Simulation summary

1. orthorhombic Al4InN5 (Cmc2_1, orthorhombic): r²SCAN+rVV10, at 300 K with vibrations V(300 K) from r2SCAN with phonon contributions 11.32 A^3/atom
2. ZrGeO4 (I41/a): r²SCAN, at 300 K with vibrations V(300 K) from r2SCAN with phonon contributions 10.57 A^3/atom; vs experiment: volume = 10.41 Å³/atom (diffraction)
3. LiCa3Al6O12 (P63mc): r²SCAN, at 300 K with vibrations V(300 K) from r2SCAN with phonon contributions 17.26 A^3/atom
4. LuZrCo4 (F-43m): r²SCAN, at 300 K with vibrations V(300 K) from r2SCAN with phonon contributions 13.72 A^3/atom